Calculated properties

We ran hybrid DFT (HSE06) on Ba<sub>3</sub>Al<sub>4</sub>O<sub>9</sub> in P6<sub>3</sub>22 and found that its net magnetization is 0.0 μB/atom.
We ran DFT (r2SCAN) on BeGaAlO<sub>4</sub> in Pnma and found that its shear modulus of elasticity is 134 GPa and its Young's modulus (Y) is 335 GPa.
When Mn<sub>6</sub>Ni<sub>16</sub>Si<sub>7</sub> G-phase is calculated with DFT (r2SCAN), the crystal density is 7.22 g/cm³, the E<sub>compound</sub> − E<sub>competing</sub> phases is -41 meV per atom, the cohesive energy is 4.88 eV/atom and the N(E<sub>F</sub>) is 0.56 per eV per atom.
We ran DFT (r2SCAN) on K<sub>8</sub>Sr<sub>8</sub>BiV<sub>7</sub>O<sub>32</sub> in P1 and found that its formation energy from the elements is -2.7 eV/atom.
We ran r2SCAN+U on Ca<sub>10</sub>NiCr<sub>9</sub>O<sub>40</sub> in I-4m2 (element: O) and found that its surface V_O formation energy is -1.16 eV.
When Fe3Rh4Al in Im-3m is calculated with DFT (r2SCAN), the formation energy from the elements is -0.5 eV/atom.
We ran DFT (r2SCAN) on Rb<sub>2</sub>CaZn<sub>2</sub>Si<sub>2</sub>H<sub>10</sub> in P-1 and found that its mean atomic volume is 17 Å³ per atom.
When garnet-type Na<sub>3</sub>Ga<sub>3</sub>Te<sub>2</sub>O<sub>12</sub> is calculated with DFT-PBEsol, the B<sub>0</sub> is 106 GPa.
We ran r2SCAN+rVV10 on Ti16N17 in I4/m and found that its B<sub>0</sub> is 288 GPa.
When BaYZr<sub>3</sub>Os<sub>2</sub>SnS in P4/nmm is calculated with DFT (r2SCAN) (remark: the magnetic order is undecided), the site magnetic moment (max.) is 0.07 μ_B, the μ<sub>0M</sub> is 0.02 T, the absolute DOS spin polarization at E<sub>F</sub> is 27 % and the magnetic energy difference ΔE = E<sub>other</sub> − E<sub>FM</sub> (lowest-energy other order) is 0.0 meV per magnetic atom.
We ran r2SCAN+rVV10 on the (10-10) surface of HgAs2O6 in P-31m and found that its surface energy σ is 1.0 J m-2.
We ran hybrid DFT (HSE06) on LiAlSiTe<sub>4</sub> in I-4 and found that its computed energy gap is 2.0 eV.
We ran DFT (r2SCAN) on B11 TiAg and found that its mean atomic volume is 17 Å³ per atom. Experiment gives TiAg (P4/mmm) a volume of 17.17 Å³/atom (diffraction).
We ran r2SCANh on CsAg<sub>2</sub>PaTe<sub>2</sub>S<sub>2</sub> in C2/m and found that its computed energy gap is 0.9 eV.
When CuO<sub>2</sub> in Pnnm is calculated with r2SCAN+rVV10, the formation energy from the elements is -0.3 eV/atom.
We ran DFT (r2SCAN) on a neutral Pb vacancy in Pb3O4 in P42/mbc and found that its vacancy-induced Δμ<sub>tot</sub> is 0.00 μ_B.
We ran r2SCAN+rVV10 on LaSCl in R-3m and found that its mean atomic volume is 29 Å³ per atom. As measured, LaSCl (Pbcm) has a volume of 28.01 Å³/atom (diffraction).
We ran DFT (r2SCAN) on SrTiN<sub>2</sub> in P4/nmm and found that its formation energy from the elements is -1.6 eV/atom.
When W<sub>4</sub>Si<sub>8</sub>N<sub>16</sub>F in P-6m2 is calculated with a learned potential, on a structure that the potential relaxed and DFT didn't, the mean atomic volume of the structure optimised with a machine-learned potential and not with DFT is 10.51 Å³ per atom, the E<sub>f</sub> (MLIP energy and geometry, not DFT-relaxed) is -1.038 eV/atom and the MLIP energy above competing phases (MLIP-relaxed structure, no DFT relaxation) is 70 meV per atom.
We ran hybrid DFT (HSE06) on NaAu3Hf2O6 in C2/m and found that its computed minimum direct band gap is 2.99 eV and its computed energy gap including spin-orbit interaction is 2.79 eV.
We ran DFT (LDA) on a (0001)-oriented La<sub>5</sub>Sn<sub>3</sub>Se surface in P6<sub>3</sub>/mcm and found that its surface energy σ is 1.0 J m-2.
When RbHgI<sub>3</sub> in P4/mmm is calculated with DD-RSH-CAM with spin-orbit coupling, the computed excess of the smallest direct bandgap over the fundamental bandgap at the DD-RSH-CAM level is 0.51 eV.
We ran r2SCAN+rVV10 on ThRu<sub>4</sub>Si<sub>6</sub> in I-42m and found that its shear modulus of elasticity is 106 GPa and its Young's modulus (Y) is 267 GPa.
We ran r2SCAN+U on NiRh<sub>2</sub>O<sub>4</sub> in Imma and found that its B<sub>0</sub> is 192 GPa.
When a (10-1)-oriented Sc<sub>2</sub>TiN<sub>3</sub> surface in C2/m is calculated with DFT (r2SCAN), the WF is 2.4 eV.
We ran DFT (r2SCAN) on ordered PbHf<sub>0.25</sub>Ti<sub>0.75</sub>O<sub>3</sub> in I4mm and found that its crystal density is 8.40 g/cm³, its E<sub>compound</sub> − E<sub>competing</sub> phases is 14 meV per atom and its cohesive energy is 5.88 eV/atom.
When MgSn<sub>2</sub>F<sub>10</sub>·2H<sub>2</sub>O in P-1 is calculated with r2SCAN+rVV10, the mean atomic volume is 11 Å³ per atom.
We ran hybrid DFT (HSE06) on K4Cu3NiS5 in Pm and found that its computed energy gap is 0.0 eV.
When a (110)-oriented Li<sub>4</sub>Cu<sub>2</sub>Zn<sub>7</sub>Al<sub>4</sub>Se<sub>16</sub> surface in I-42m is calculated with DFT (r2SCAN), the ionization potential (IP) is 5.2 eV.
When Si<sub>3</sub>N<sub>4</sub> in C2/m is calculated with hybrid DFT (HSE06), the computed energy gap is 4.5 eV. Measurements on Si3N4 (amorphous) find a band gap of 5.0 eV (approximate value).
When garnet-type La<sub>3</sub>Sc<sub>2</sub>Ga<sub>3</sub>O<sub>12</sub> is calculated with DFT-PBEsol, the mean atomic volume is 13 Å³ per atom.
When ZnNiTcO4 in C2221 is calculated with r2SCAN+U, the mean atomic volume is 11 Å³ per atom.